## ordered In0.2Ga0.8P (No. 119)
LDA (VWN) results
calculated Eg: 1.21 eV

## vanadium(IV) oxide(R)
DFT-LDA results
average volume per atom: 9.3 Å³/atom
expt.: volume = 9.77 Å³/atom (diffraction)

## W2NiKO8 (No. 164)
PBE+U results
average volume per atom: 17.8 Å³/atom

## wurtzite ZnO (P63mc), -1% uniaxial strain along [0001]
revPBE+D3(BJ) results
strain energy Es: 0.569 meV atom⁻¹
uniaxial tensile stress (negative in compression): -1.439 GPa

## SnSSe, sheet
HSE03 results
ionization potential (IP): 6.51 eV

## HfTiAg (I4mm), -1% biaxial strain in the (100) plane
PET-MAD-S 1.6 (machine-learned potential) results
average volume per atom: 18.6 Å³/atom

## NiHf6Sb2 (No. 189), (0001) biaxial strain, ε = -1%
DFT (PBEsol) results
cell length a: 7.546 Å
c-axis lattice parameter: 3.608 Å
density ρ: 12.81 g/cm³
average nearest-neighbor distance ⟨dNN⟩: 2.764 Å
shortest Ni–X distance (X in the first shell): 2.555 Å
first-shell Ni bond distance (max.): 2.555 Å
expt.: unstrained NiHf6Sb2 (P-62m): a = 7.656, c = 3.621 Å (single crystal, single-crystal X-ray diffraction)

## BST 50/50 (No. 123)
DFT (PBE) results
effective mass of electrons: 0.60 m_0